Q: What does HSE06 give for rhombohedral perovskite caesium germanium bromide?
A: The lattice constant a is 8.022 Å and the lattice constant c is 10.362 Å.
In experiments on it, a = 7.899, c = 9.998 Å (powder X-ray diffraction).